Calculated properties

* As$_{2}$Ga$_{2}$InP(11$\bar{2}$0) surface in P3m1, 6.1 Å thick: PW91 CBM depth below vacuum 4.75 eV
* B$_{2}$CoFe in Pmn2$_{1}$: PBE D(E) averaged from about 0.2 eV below to about 0.2 eV above E$_{F}$ 0.583 states/eV per atom, spin polarization P close to the Fermi level -66.24 %, largest local spin magnetic moment μ$_{spin}$ 1.263 μ_B
* M'-YTaO4 in P2/c, (010) surface, 16.3 Å film: PBE (remark: doubtful: it includes the strain energy of another functional's geometry) surface energy σ 0.54 J m⁻²
* LiPd$_{2}$Sn in Fm$\bar{3}$m, substitutional Au on the Li site, substituted fraction x = 1/8: r2SCAN D(E) averaged from about 0.4 eV below to about 0.4 eV above E$_{F}$ 0.386 states/eV per atom
* ordered Hf$_{0.5}$Zr$_{0.5}$O$_{2}$(0 1 0) surface in Pmmn, 3.6 Å thick: revPBE E$_{vac}$ − E$_{VBM}$ 5.92 eV
* NRu$_{2}$Zr$_{4}$ in Fd$\bar{3}$m, neutral interstitial O atom, 28-atom cell, μ$_{i}$ = μ$_{i}$(pure element): MACE-MPA-0 (machine-learned potential) energy of formation -4.41 eV
* Li$_{2}$O$_{2}$Pd(0 1 0) surface in Immm, 7.6 Å thick: PBE surface energy σ 0.61 J m⁻²
* rock salt InN(0 0 1) surface, 11.8 Å thick: LDA (remark: doubtful: it includes the strain energy of another functional's geometry) surface energy σ 1.13 J m⁻²
* SnSSe in I41md, (110) surface, 5.3 Å film: r2SCAN CBM depth below vacuum 4.62 eV
* L12 PdAu3 in Pm-3m: PBEsol a 4.028 Å, crystal density 17.72 g cm⁻³, mean nearest-neighbor separation 2.848 Å, minimum nearest-neighbour distance 2.848 Å
* HfSiC2 in R3m: HSE06@PBE theoretical band gap 2.07 eV
* NiSi$_{4}$Ti(11$\bar{2}$0) surface in R$\bar{3}$m, 3.7 Å thick: PBE mean nearest-neighbor separation 2.321 Å, distance between the top and bottom atomic planes of the slab 2.149 Å, minimum nearest-neighbour distance 2.257 Å
* CdMgS$_{3}$Zn in P3m1, neutral Mg on the Zn site, supercell size: 24 atoms: HSE06@PBE theoretical occupied-unoccupied gap 2.935 eV
* ordered Cd$_{0.75}$Hg$_{0.25}$S$_{0.5}$Se$_{0.5}$ in Pmm2, substitutional I on the Se site (next to 2 Cd and 2 Hg), substituted fraction x = 1/8: PBE (remark: doubtful) substitution energy E$_{sub}$ 0.49 eV
* cementite-type PPd$_{3}$(0 1 0) surface, 7.4 Å thick: PBE work function 4.59 eV
* Al5P4As in R3m, neutral Al vacancy (site 3 of 5), 30-atom cell, from the pure elements: PBE (remark: doubtful: it includes the strain energy of another functional's geometry) energy of formation 4.88 eV
* In2Al4PAs5 in P3m1, Si substituting for Al (next to 2 Al, 3 As and 3 P), 1 in 12: PBEsol D(E) averaged from about 0.4 eV below to about 0.4 eV above E$_{F}$ 0.330 states/eV per atom
* TiMo2 in Fmmm, (001) surface, 6.6 Å film: PBE (remark: doubtful: it includes the strain energy of another functional's geometry) surface energy σ 2.63 J m⁻²
* SeV(10$\bar{1}$0) surface in P6$_{3}$/mmc, 12.7 Å thick: SevenNet-l3i5 (machine-learned potential) surface energy σ 0.53 J m⁻²
* SiSn in Pmma, (001) surface, 18.1 Å film, hydrogen-capped: HSE06 theoretical band gap 0.62 eV
* ordered Hf$_{0.75}$Ti$_{0.25}$N in Pm$\bar{3}$m: PET-OMAD-S (machine-learned potential) energy of mixing ΔE$_{mix}$ (reference states: HfN and TiN, both in space group Fm$\bar{3}$m) 16.69 meV/atom
* HfSiO4 in I41/amd: PBE a 6.659 Å, cell length c 6.026 Å, crystal density 6.727 g cm⁻³, mean nearest-neighbor separation 1.730 Å, minimum nearest-neighbour distance 1.647 Å [experiment: a = 6.573 Å (zircon type (hafnon), synthetic), density = 6.97 g/cm³ (hafnon, calculated from X-ray cell, synthetic)]
* GeSiW(1 1 0) surface in I4mm, 13.8 Å thick: rev-vdW-DF2 surface energy σ 2.19 J m⁻²
* příbramite (CuSbSe$_{2}$) in Pnma, (0 1 0) slab, 4.0 Å thick: PBEsol theoretical band gap 0.26 eV [experiment: bulk CuSbSe2 (Pnma): band gap = 1.04 eV (powder, diffuse reflectance)]